DFT results

When TmFeRhPb4 (Pnma, No. 62) is calculated with DFT (PBE), the cell parameter a is 20.66 Å, the b lattice parameter is 3.639 Å and the cell parameter along the c axis is 9.040 Å.

We ran r2SCAN meta-GGA on SrScAg2Ga2 (P-3m1, No. 164) and found that its cell parameter a is 4.543 Å, its cell parameter along the c axis is 7.437 Å, its crystal density is 6.093 g/cm³, its average nearest-neighbor distance is 2.826 Å, its min. Sr–1NN distance is 3.486 Å and its maximum first-shell bond length around strontium is 3.718 Å.

When Sc3Hf2ZrRu3Ir3 (Imm2, No. 44) (-1.5% (010) biaxial strain) is calculated with r2SCAN meta-GGA, the cell parameter a is 4.500 Å, the b lattice parameter is 13.87 Å, the cell parameter along the c axis is 6.353 Å, the crystal density is 12.25 g/cm³, the average nearest-neighbor distance is 2.752 Å and the min. Sc–1NN distance is 2.748 Å.

In experiments on C10H14FeN4O12 (P-1), a = 5.036, b = 9.626, c = 8.128 Å (292 K, X-ray diffraction, on the paper's own axes). We ran r2SCAN+rVV10 on C10H14FeN4O12 (P-1, No. 2) and found that its cell parameter a is 4.943 Å, its cell parameter along the c axis is 9.479 Å, its crystal density is 2.056 g/cm³, its average nearest-neighbor distance is 1.138 Å, its min. Fe–1NN distance is 2.026 Å and its maximum first-shell bond length around iron is 2.159 Å.

We ran r2SCAN meta-GGA on Rb2NbBr2I4 (C2/m, No. 12) (+1% axial strain in the [100] direction) and found that its cell parameter a is 10.53 Å, its b lattice parameter is 11.75 Å, its cell parameter along the c axis is 7.780 Å, its crystal density is 4.358 g/cm³, its average nearest-neighbor distance is 2.916 Å and its min. Nb–1NN distance is 2.548 Å.

When TiNbGe2Si2 (C2, No. 5) is calculated with r2SCAN meta-GGA, the cell parameter a is 4.899 Å, the b lattice parameter is 8.514 Å, the cell parameter along the c axis is 4.993 Å, the crystal density is 6.255 g/cm³, the average nearest-neighbor distance is 2.581 Å and the lattice angle β of the conventional cell is 119.3 deg.

When LiVSe2 (R3m, No. 160) (-0.75% (0001) biaxial strain) is calculated with HSE06 hybrid DFT, the cell parameter a is 3.350 Å, the cell parameter along the c axis is 20.20 Å, the crystal density is 5.477 g/cm³, the average nearest-neighbor distance is 2.508 Å, the min. V–1NN distance is 2.473 Å and the maximum first-shell bond length around vanadium is 2.479 Å.

We ran HSE06 hybrid DFT on cesium tribromocuprate(II) (I4/mmm, No. 139) and found that its cell parameter a is 7.606 Å, its cell parameter along the c axis is 11.45 Å, its crystal density is 4.372 g/cm³, its average nearest-neighbor distance is 2.632 Å, its min. Br–1NN distance is 2.288 Å and its maximum first-shell bond length around bromine is 2.353 Å.

When Zr2TiPtS8 (P2/m, No. 10) (+2.4% axial strain in the [010] direction) is calculated with HSE06+D3, the cell parameter a is 6.115 Å, the b lattice parameter is 3.646 Å, the cell parameter along the c axis is 11.58 Å, the crystal density is 4.387 g/cm³, the average nearest-neighbor distance is 2.471 Å and the min. Ti–1NN distance is 2.452 Å.

We ran DFT (PBEsol) on Fe3B2 (P4/mbm) (at 6 GPa) and found that its cell parameter a is 5.401 Å, its cell parameter along the c axis is 2.809 Å, its crystal density is 7.668 g/cm³ and its average nearest-neighbor distance is 2.019 Å.

We ran HSE06 hybrid DFT on BeZnSe2 (Pmc21, No. 26) and found that its cell parameter a is 3.803 Å, its b lattice parameter is 6.658 Å, its cell parameter along the c axis is 6.293 Å, its crystal density is 4.843 g/cm³ and its average nearest-neighbor distance is 2.290 Å.

We ran HSE06+D3 on C2H6Hg (P21/c, No. 14) (at 0.5 GPa) and found that its cell parameter a is 7.284 Å, its b lattice parameter is 7.830 Å, its cell parameter along the c axis is 7.622 Å, its crystal density is 3.998 g/cm³, its average nearest-neighbor distance is 1.203 Å and its min. H–1NN distance is 1.089 Å.

When Ag5Au2 (C2/m, No. 12) (-2% (100) biaxial strain) is calculated with r2SCAN meta-GGA, the cell parameter a is 5.178 Å, the b lattice parameter is 2.856 Å, the cell parameter along the c axis is 16.30 Å, the crystal density is 12.90 g/cm³, the average nearest-neighbor distance is 2.839 Å and the min. Au–1NN distance is 2.849 Å.

When Ni9Al2Si (P4/mmm, No. 123) (at 1.5 GPa) is calculated with r2SCAN meta-GGA, the cell parameter a is 3.496 Å, the cell parameter along the c axis is 10.48 Å, the crystal density is 7.909 g/cm³, the average nearest-neighbor distance is 2.450 Å, the min. Al–1NN distance is 2.472 Å and the maximum first-shell bond length around aluminum is 2.506 Å.

When Zn7Cu (Fmmm) is calculated with r2SCAN meta-GGA, the cell parameter a is 5.210 Å, the b lattice parameter is 7.581 Å, the cell parameter along the c axis is 11.14 Å, the crystal density is 7.869 g/cm³, the average nearest-neighbor distance is 2.607 Å and the min. Zn–1NN distance is 2.605 Å.

Measurements on YbPdAs (hexagonal ZrNiAl-type, P-62m) at ambient pressure find a = 6.963, c = 3.917 Å (4 K, powder neutron diffraction). When YbPdAs (P-62m) (at 2 GPa) is calculated with r2SCAN meta-GGA (remark: doubtful: the pseudopotential, basis or grid may have caused an error), the cell parameter a is 6.785 Å, the cell parameter along the c axis is 4.169 Å, the crystal density is 10.62 g/cm³, the average nearest-neighbor distance is 2.713 Å, the min. Pd–1NN distance is 2.633 Å and the maximum first-shell bond length around palladium is 3.248 Å.

We ran r2SCAN meta-GGA on Sc2CuInO5 (P3m1, No. 156) and found that its cell parameter a is 3.259 Å, its cell parameter along the c axis is 12.21 Å, its crystal density is 5.150 g/cm³, its average nearest-neighbor distance is 2.090 Å, its min. O–1NN distance is 1.989 Å and its maximum first-shell bond length around oxygen is 2.394 Å.

We ran r2SCAN meta-GGA on NiAg2In3 (P3m1, No. 156) and found that its cell parameter a is 3.194 Å, its cell parameter along the c axis is 13.42 Å, its crystal density is 8.672 g/cm³ and its average nearest-neighbor distance is 2.784 Å.

When MnFeCo2Ni4 (Pmm2, No. 25) (-1.5% (001) biaxial strain) is calculated with r2SCAN meta-GGA, the cell parameter a is 3.457 Å, the b lattice parameter is 3.513 Å, the cell parameter along the c axis is 7.267 Å, the crystal density is 8.717 g/cm³, the average nearest-neighbor distance is 2.465 Å and the min. Mn–1NN distance is 2.465 Å.

When Ti7In4 (R-3m, No. 166) is calculated with DFT (PBEsol), the cell parameter a is 5.643 Å, the cell parameter along the c axis is 22.25 Å, the crystal density is 6.449 g/cm³, the average nearest-neighbor distance is 2.779 Å, the min. Ti–1NN distance is 2.671 Å and the maximum first-shell bond length around titanium is 3.029 Å.

When Ga2AlP3 (Cm, No. 8) (Cm ordering, 44% unlike pairs) is calculated with r2SCAN meta-GGA, the cell parameter a is 14.32 Å, the b lattice parameter is 3.849 Å, the cell parameter along the c axis is 9.199 Å, the crystal density is 3.531 g/cm³, the average nearest-neighbor distance is 2.360 Å and the lattice angle β of the conventional cell is 105.9 deg.

We ran r2SCAN+rVV10 on TaTiPtSe6 (Cm, No. 8) (at 1 GPa) and found that its cell parameter a is 13.37 Å, its b lattice parameter is 3.581 Å, its cell parameter along the c axis is 8.609 Å, its crystal density is 7.547 g/cm³, its average nearest-neighbor distance is 2.517 Å and its min. Ti–1NN distance is 2.520 Å.

We ran r2SCAN meta-GGA on Sc2Pd2Pb (P4/mbm, No. 127) (-1.5% (110) biaxial strain) and found that its cell parameter a is 7.660 Å, its cell parameter along the c axis is 3.270 Å, its crystal density is 8.830 g/cm³, its average nearest-neighbor distance is 2.806 Å, its min. Pb–1NN distance is 2.990 Å and its maximum first-shell bond length around lead is 3.319 Å.

We ran DFT (PBEsol) on FeNi5 (Cmmm, No. 65) (+1.5% axial strain in the [001] direction) and found that its cell parameter a is 3.460 Å, its b lattice parameter is 10.34 Å, its cell parameter along the c axis is 3.541 Å, its crystal density is 9.161 g/cm³, its average nearest-neighbor distance is 2.432 Å and its min. Fe–1NN distance is 2.427 Å.

We ran HSE06+D3 on Ga7AlSe5S3 (P3m1, No. 156) (at 3 GPa) and found that its cell parameter a is 3.636 Å, its cell parameter along the c axis is 30.63 Å, its crystal density is 4.763 g/cm³, its average nearest-neighbor distance is 2.384 Å, its min. S–1NN distance is 2.333 Å and its maximum first-shell bond length around sulfur is 2.340 Å.

We ran HSE06 hybrid DFT on Zn3In2Se6 (R3, No. 146) and found that its cell parameter a is 7.039 Å, its cell parameter along the c axis is 20.03 Å, its crystal density is 5.215 g/cm³, its average nearest-neighbor distance is 2.485 Å, its min. Se–1NN distance is 2.407 Å and its maximum first-shell bond length around selenium is 2.640 Å.

We ran HSE06 hybrid DFT on CsFeI3 (P63/mmc, No. 194) (non-spin-polarized) and found that its cell parameter a is 8.123 Å, its cell parameter along the c axis is 6.706 Å, its crystal density is 4.936 g/cm³ and its average nearest-neighbor distance is 2.970 Å.

We ran DFT (PBEsol) on Fe3Pt4Al (Pmmm) and found that its cell parameter a is 3.672 Å, its b lattice parameter is 3.850 Å, its cell parameter along the c axis is 7.694 Å, its crystal density is 14.88 g/cm³ and its average nearest-neighbor distance is 2.631 Å.

We ran HSE06+D3 on CBrAs (R3m, No. 160) (-1.5% (0001) biaxial strain) and found that its cell parameter a is 6.880 Å, its cell parameter along the c axis is 7.200 Å, its crystal density is 2.816 g/cm³, its average nearest-neighbor distance is 1.698 Å, its min. As–1NN distance is 1.656 Å and its maximum first-shell bond length around arsenic is 1.656 Å.

We ran DFT (PBEsol) on Y2Co4SiGe (Amm2, No. 38) (non-spin-polarized) and found that its cell parameter a is 3.804 Å, its b lattice parameter is 3.884 Å, its cell parameter along the c axis is 16.48 Å, its crystal density is 7.013 g/cm³ and its average nearest-neighbor distance is 2.412 Å.

We ran r2SCAN+D3(BJ) on Ag2S3 (R-3m, No. 166) (at 2.5 GPa) and found that its cell parameter a is 3.632 Å, its cell parameter along the c axis is 22.45 Å, its crystal density is 6.059 g/cm³, its average nearest-neighbor distance is 2.536 Å, its min. Ag–1NN distance is 2.521 Å and its maximum first-shell bond length around silver is 2.596 Å.

When Pb3STeSe (C2/m, No. 12) (+2.4% (100) biaxial strain) is calculated with HSE06 hybrid DFT, the cell parameter a is 22.38 Å, the b lattice parameter is 4.503 Å, the cell parameter along the c axis is 7.809 Å, the crystal density is 7.736 g/cm³, the average nearest-neighbor distance is 3.036 Å and the min. Pb–1NN distance is 2.901 Å.